Computed values

[r2SCAN+rVV10] ZnO (space group P42/mnm), under +3% of biaxial strain in the (001) plane: calculated width of the largest electronic gap close to EF = 0.994 eV, calculated energy gap between occupied and unoccupied states = 0.994 eV; vs lab value: unstrained ZnO (hexagonal): band gap = 3.2 eV (300 K, direct)
[GGA-PBEsol] Al₅GaP₃As₃ (space group Cm, #8): total (electronic + ionic) dielectric constant = 11.5
[GGA-PBEsol] lanthanum niobate (space group I4₁/a, #88), neutral native niobium interstitial, cell size N_atoms = 24: calculated width of the largest electronic gap close to EF = 2.408 eV, calculated energy gap between occupied and unoccupied states = 0.173 eV; vs lab value: undoped LaNbO4 (monoclinic fergusonite, C2/c): band gap = 4.35 eV (powder, UV-vis diffuse reflectance)
[PBE0@PBE] wurtzite aluminum arsenide (space group P6₃mc, #186), (11-20) slab, 16.0 Å slab: EA = 3.27 eV; vs lab value: AlAs (F-43m): electron affinity = 3.5 eV (approximate value)
[GGA-PBE] GeSiN₂O (space group Cm, #8), neutral copper interstitial, vs. pure elements, 30 atoms/cell: defect formation energy = 3.00 eV
[LDA] ordered Zn₀.₅Cd₀.₅Al₂O₄ (space group F-43m, #216): hole effective mass mh* harmonically averaged over directions = 0.875 m_0, VRH shear modulus G = 81.78 GPa, Hill Young's modulus EH = 215.8 GPa, frequency of the highest optical mode at Γ in the computed cell = 847.2 cm⁻¹, energy of mixing ΔE_mix (reference states: ZnAl₂O₄ and CdAl₂O₄, both in space group Fd-3m) = 17.53 meV/atom, Voigt-Reuss-Hill Poisson ratio ν_VRH = 0.319
[PET-MAD-S 1.6 (machine-learned potential)] AlN (space group Fm-3m), (110) surface, 15.7 Å film: γ_surf = 3.41 J/m^2
[r²SCAN] PtS-type platinum monoxide, gold substituting for platinum, on 1 of 16 sublattice sites (remark: doubtful): mean dopant-site bond length (CN = 4) = 2.203 Å
[GGA-PBE] ordered In₀.₈Al₀.₂P₀.₈Sb₀.₂ (space group Cm, #8), (010) slab, 4.2 Å slab: ⟨dNN⟩ = 2.475 Å, geometric slab thickness excluding atomic radii = 3.420 Å, shortest interatomic distance = 2.305 Å
[PW91] ordered Ta₀.₅Nb₀.₅N (space group Amm2, #38), (100) slab, 7.4 Å slab (remark: doubtful: it includes the strain energy of another functional's geometry): γ_surf = 2.94 J/m^2
[CHGNet 0.3.0 (machine-learned potential)] CoAg (space group P-6m2, #187): volume per atom = 14.8 Å^3/atom
[r²SCAN] AlB2-type yttrium diboride, (11-20) slab, 6.5 Å slab: N(E) within ~0.2 eV of EF = 0.439 states/eV per atom
[MACE-MPA-0 (machine-learned potential)] Al₄SiO₈ (space group C2/m, #12): lowest optical phonon frequency at Γ (imaginary shown as negative) = 174.9 cm⁻¹
[rev-vdW-DF2] 2H graphite (carbon), two-dimensional structure, 1-layer-thick film (remark: doubtful): work function φ = 4.40 eV; vs lab value: C (P63/mmc): work function = 4.8 eV (film, 7 layers, Kelvin probe force microscopy in ultra-high vacuum)
[r²SCAN] RhCo₄ (space group I4/m, #87), (110) slab, 4.0 Å slab: N(E) within ~0.2 eV of EF = 0.877 states/eV per atom, spin polarisation near the Fermi level = -58.36 %, largest on-site spin moment = 2.137 μ_B
[GGA-PBEsol] LGSe (space group R3m, #160), (11-20) slab, 16.2 Å slab: EA = 4.87 eV